{"compound": "Ba3NAs", "space_group": "Pm-3m", "system": "+0.5% uniaxial strain along [111]", "method": "PBE0", "calculated band gap [eV]": 0.9}
{"compound": "MoSSe", "space_group": "P6̄m2", "method": "GFN1-xTB (tight binding)", "remark": "doubtful: it relaxed to a cell whose proportions differ from the given one's by over 8%", "calculated direct gap Eg,dir [eV]": 0.576}
{"compound": "PdCoSi4", "space_group": "P4/mmm", "method": "PBEsol", "crystal density [g cm⁻³]": 5.504, "mean nearest-neighbour distance [Å]": 2.337, "a-axis lattice constant [Å]": 3.787, "cell length c [Å]": 5.840, "average Pd-site bond length (8 nearest neighbors) [Å]": 2.479}
{"compound": "Ta2TiC3", "space_group": "P-3m1", "system": "-2.4% uniaxial strain along [0001]", "method": "CHGNet 0.3.0 (machine-learned potential)", "strain-induced change in total energy [meV atom⁻¹]": 3.759, "uniaxial stress (+ tensile, − compressive) [GPa]": -4.575}
{"compound": "NiCo₃Si₈", "space_group": "C2/m", "system": "-1% [100] uniaxial strain", "method": "PBE", "longest Si bond length in the first coordination shell [Å]": 2.353, "average transverse strain [%]": 0.292}
{"compound": "Si₂GeSn", "space_group": "P3m1", "system": "-1.6% [112̄0] uniaxial strain", "method": "GFN1-xTB (tight binding)", "strain-induced change in total energy [meV atom⁻¹]": 1.621, "uniaxial stress (+ tensile, − compressive) [GPa]": -1.226}
{"compound": "NbSiC₂", "space_group": "P6₃mc", "method": "PET-OMat-S (machine-learned potential)", "volume per atom [A^3/atom]": 12}
{"compound": "NbWS3Se", "space_group": "P3m1", "system": "+2% biaxial strain in the (0001) plane", "method": "PBE+D3(BJ)", "density of states within about 0.2 eV of the Fermi energy [states/eV per atom]": 0.464, "strain-induced change in total energy [meV atom⁻¹]": 10.71, "half-trace of the in-plane stress tensor (compression negative) [GPa]": 4.749}
{"compound": "GaSbTe3", "space_group": "R3m", "method": "PBE+D3(BJ)", "remark": "doubtful", "cell length c [Å]": 29.10}
{"compound": "SnTe", "system": "atomically thin sheet", "method": "PBEsol", "CBM depth below vacuum [eV]": 3.4}
{"compound": "Cd₄S₃Se", "space_group": "P3m1", "system": "at p = 8 GPa", "method": "HSE06@PBE", "calculated direct gap Eg,dir [eV]": 1.841}
{"compound": "InAlBi2", "space_group": "Amm2", "method": "TPSS", "density of states within about 0.2 eV of the Fermi energy [states/eV per atom]": 0.382, "average Fermi velocity [10⁵ m/s]": 8.884}
{"compound": "PbFCl-type NdOCl", "method": "PET-OMat-S (machine-learned potential)", "volume per atom [A^3/atom]": 19, "observed": "volume = 18.25 Å³/atom (diffraction)"}
{"compound": "LaNbO4", "space_group": "I41/a", "system": "at 5 GPa", "method": "PET-OMat-S (machine-learned potential)", "volume per atom [A^3/atom]": 14, "observed": "LaNbO4 (C2/c) at ambient pressure: volume = 13.85 Å³/atom (diffraction)"}
{"compound": "CuLaOSe", "space_group": "P4/nmm", "system": "+2% biaxial strain parallel to (001)", "method": "LDA", "volume per atom [A^3/atom]": 17, "observed": "unstrained CuLaOSe (P4/nmm): volume = 18.19 Å³/atom (diffraction)"}
{"compound": "SiO₂", "space_group": "I4̄m2", "system": "-0.75% biaxial strain parallel to (100)", "method": "PBEsol", "strain-induced change in total energy [meV atom⁻¹]": 1.018, "half-trace of the in-plane stress tensor (compression negative) [GPa]": -0.867}